First-principles data

As measured, LiOH (P4/nmm) has a volume of 9.08 Å³/atom (diffraction). LiOH in P4/nmm was studied in PET-OMat-S+D3(BJ) (machine-learned potential), where its V/N equals 8.4 Å³ per atom.
B2 MgSc (on the lattice of MgLu) was studied in PET-OMAD-S (machine-learned potential) (remark: without LO-TO splitting), where its highest optical phonon frequency at Γ equals 230 cm-1.
Within DFT-PBEsol, Ta2CrC2 in R-3m is found to have a heat of formation of -0.33 eV per atom.
LaYAl2O6 in P4/mmm (+1.5% biaxial strain in the (001) plane) was studied in PW91, where its V/N equals 10.8 Å³ per atom.
YBO3 in Pm-3m was studied in HSE06@PBE, where its calculated E_gap equals 4.66 eV.
Within CHGNet 0.3.0 (machine-learned potential), TiTaO4 in I-4m2 is found to have a single-crystal elastic constant C44 of 8.43 GPa and a polycrystalline Poisson's ratio ν (Hill average) of 0.408.
Within DFT (LDA), CdSnGa4O8 in F-43m (remark: doubtful: it includes the strain energy of another functional's geometry) is found to have a heat of formation of -1.89 eV per atom.
La2PtIn5Ga5 in I-4m2 was studied in DFT-PBE, where its V/N equals 24.4 Å³ per atom.
A sheet of H2ZnO2 was studied in PET-OMat-S (machine-learned potential) (remark: without LO-TO splitting), where its highest optical phonon frequency at Γ equals 3787 cm-1.
Within HSE06@PBE, HfZrN2O in Cm (+3% biaxial strain in the (010) plane) is found to have a calculated E_gap of 3.00 eV.
Within DFT-PBEsol, CsK3Se6 in Cm is found to have a me* of 0.53 m0.
In2PAs in Pm (+1% biaxial strain in the (001) plane, other dimensions held) was studied in SevenNet-l3i5 (machine-learned potential), where its strain-induced change in total energy equals 2.121 meV atom⁻¹ and its mean biaxial stress (tension positive) equals 1.181 GPa.